DFT results

orthorhombic barium magnesium fluoride (Cmc2$_{1}$, no. 36) was studied in G₀W₀@r2SCAN, where its lowest direct E$_{g}$^QP (G0W0 from r2SCAN) equals 11.59 eV and its energy of the minimum direct gap above E$_{g}$ in r²SCAN-based G₀W₀ equals 0.00 eV. In the lab, it shows an optical gap of 9.5 eV (absorption onset from transmission and excitation spectra). triclinic Ag$_{2}$VO$_{6}$As (P-1, no. 2) was studied in G₀W₀@r2SCAN, where its lowest direct E$_{g}$^QP (G0W0 from r2SCAN) equals 3.18 eV and its energy of the minimum direct gap above E$_{g}$ in r²SCAN-based G₀W₀ equals 0.04 eV.